We ran PBEsol on BaInP (P3m1, no. 156) and found that its average volume per atom is 30 Å³ per atom. We ran r2SCAN on Co2PdNi3As3 (Amm2, no. 38) and found that its average volume per atom is 12 Å³ per atom. We ran WC on SrBaO4 (C2/m) and found that its average volume per atom is 15 Å³ per atom. We ran PBEsol on ordered Ba0.25Sr0.5Ca0.25Te (P2/m, no. 10) (under biaxial strain of +0.5% in the (100) plane) and found that its average volume per atom is 37 Å³ per atom. When MgZr2Rh (P4mm, no. 99) (pressure: 3 GPa) is calculated with PBEsol, the average volume per atom is 19 Å³ per atom. We ran SCAN on Cs2Ca2SbBi (P4mm) and found that its average volume per atom is 44 Å³ per atom. We ran SevenNet-0 (machine-learned potential) on Sc2BAlN4 (P3m1, no. 156) and found that its average volume per atom is 11 Å³ per atom. When Na2TaBiO6 (R3, no. 146) (pressure: 4 GPa) is calculated with PET-MAD-S 1.6 (machine-learned potential), the average volume per atom is 12 Å³ per atom. Experiment gives PdSe2 (Pbca) a volume of 21.20 Å³/atom (diffraction). When pyrite PdSe2 is calculated with HSE06, the average volume per atom is 20 Å³ per atom. When Ti2RhPtAl2 (P-6m2, no. 187) is calculated with MS-PBEl, the average volume per atom is 15 Å³ per atom. We ran LAK on Pt4GaSi (P4/mmm, no. 123) and found that its average volume per atom is 16 Å³ per atom. When unstrained AlSb (F-43m) is measured, the volume is 28.86 Å³/atom (diffraction). When wurtzite AlSb (P6_3mc, no. 186) (under biaxial strain of +1.5% in the (0001) plane) is calculated with PET-OMAD-S (machine-learned potential), the average volume per atom is 30 Å³ per atom. When ordered AgGaS0.5Se1.5 (C2, no. 5) (under biaxial strain of -0.8% in the (001) plane) is calculated with r2SCAN, the average volume per atom is 24 Å³ per atom. We ran vdW-DF3-opt2 on In2AlPAs2 (Cm, no. 8) and found that its average volume per atom is 26 Å³ per atom. Experimentally, Ta2O5 (Pmmm) has a volume of 12.73 Å³/atom (diffraction). We ran PBEsol on Ta2O5 (Cmmm, no. 65) and found that its average volume per atom is 14 Å³ per atom. We ran HSEsol on BaMgAuAg (R3m, no. 160) and found that its average volume per atom is 27 Å³ per atom. When SnPbSSe (Cm) is calculated with LDA, the average volume per atom is 25 Å³ per atom. We ran rSCAN on ordered In0.75Ga0.25P0.5Sb0.5 (Pmm2, no. 25) and found that its average volume per atom is 29 Å³ per atom. When ordered Hg0.75Zn0.25Te (Pm, no. 6) (uniaxial strain ε = -2.4% along [100]) is calculated with PBEsol, the average volume per atom is 32 Å³ per atom. We ran PBEsol on CuRh2 (I4/mmm, no. 139) and found that its average volume per atom is 13 Å³ per atom. We ran HSE06 on ScZrZn2 (Fm-3m, no. 225) and found that its average volume per atom is 19 Å³ per atom. We ran HSE06 on ordered Hf0.5Ti1.5MoPt (I4mm, no. 107) (under biaxial strain of +2.4% in the (110) plane) and found that its average volume per atom is 17 Å³ per atom. We ran SevenNet-l3i5 (machine-learned potential) on Ti2RhPtGa2 (P-6m2) (+1.6% biaxial strain in the (0001) plane) and found that its average volume per atom is 16 Å³ per atom. When Al2NP (P3m1) (at 2.5 GPa) is calculated with HSE06, the average volume per atom is 15 Å³ per atom. We ran r²SCAN+D3(BJ) on Sr2CuO4 (I4/mmm, no. 139) (pressure: 16 GPa) and found that its average volume per atom is 12 Å³ per atom. We ran MACE-MPA-0 (machine-learned potential) on Ga6N2P2SbAs (P1, no. 1) and found that its average volume per atom is 19 Å³ per atom. We ran mBEEF on Sc2Ag3 (I4/mmm, no. 139) (pressure: 2.5 GPa) and found that its average volume per atom is 19 Å³ per atom. When ordered Zn0.75Hg0.25Se0.5S0.25Te0.25 (Pm, no. 6) is calculated with PET-OMat-S (machine-learned potential), the average volume per atom is 26 Å³ per atom. We ran PBEsol+D3 on K5H4Cl (Immm, no. 71) and found that its average volume per atom is 24 Å³ per atom. We ran r2SCAN on InGa2Sb2As (Imm2) and found that its average volume per atom is 29 Å³ per atom. We ran MACE-MPA-0 (machine-learned potential) on ordered Si0.5Ge0.5O2 (P1, no. 1) (pressure: 6 GPa) and found that its average volume per atom is 12 Å³ per atom. When NbV2Al3 (C2/m, no. 12) is calculated with PET-OMat-S (machine-learned potential), the average volume per atom is 15 Å³ per atom.